DFT results

Crystal	Space group	Case	Method	Remark	Result	experimental value
KSbSeTe(110) slab	P21/m	-	r2SCAN+rVV10	-	surface energy 0.27 J m⁻²	-
Ba2ThZr4N8	I4mm	-	r2SCAN	-	cell volume per atom 16.2 A^3/atom	-
IrRu3	P63/mmc	-	r2SCAN	-	cell volume per atom 13.7 A^3/atom	-
HgTeS3	P21	-	r2SCAN	-	calculated E_gap 1.78 eV	-
Mo2O5	C2/c	-	PBE0	-	E_f -1.88 eV/atom	-
AsS3Sc	Pnma	NM calculation	r2SCAN+rVV10	-	density 3.23 g/cm^3; cohesion energy 4.45 eV/atom	-
Mg3S5Sr2	Pmn21	-	r2SCAN	-	E_f -1.96 eV/atom	-
MgSe3Zr	P21/m	-	r2SCAN+rVV10	-	density 4.90 g/cm^3; energy relative to competing phases 31 meV/atom; cohesion energy 4.68 eV/atom; total density of states (TDOS) at E_F 0.12 per eV per atom	-
K2NaO8RbRu2	P21/c	-	r2SCAN	-	largest site-resolved magnetic moment 0.81 μ_B; magnetic polarization J 0.00 T; energy of the lowest non-ferromagnetic order relative to the ferromagnetic state -50 meV per magnetic atom	-
BeSiN2	R32	-	HSE06	-	magnetization M 0.00 μB/atom	-
h-DyFeO3	-	-	HSE06	4f levels left out	calculated minimum direct band gap 3.07 eV	DyFeO3 (Pnma): band gap 2.1 eV (nanostructure)
Al3C6Mn4Mo2Ti3	Cmcm	-	PBEsol	-	E_f -0.49 eV/atom	-